{"compound": "V5WRu4", "space_group": "P4/mmm", "method": "optPBE-vdW", "density of states N(E) averaged over approximately E_F ± 0.2 eV [states/eV per atom]": 1.332}
{"compound": "SrBi2PbO6", "space_group": "R3", "system": "at the lattice parameters of SrBi2TiO6", "method": "DFT-PBEsol", "remark": "doubtful", "average electron effective mass [m₀]": 2.90}
{"compound": "Cu2FeGaSe4", "space_group": "I-42m", "method": "MACE-MPA-0 (machine-learned potential)", "formation enthalpy [eV/atom]": -0.34}
{"compound": "body-centered cubic Ge", "space_group": "Im-3m", "method": "PET-OMat-S (machine-learned potential)", "atomic volume [Å³/atom]": 19.6, "experiment": "Ge (Fd-3m): volume 22.64 Å³/atom (298 K, diffraction)"}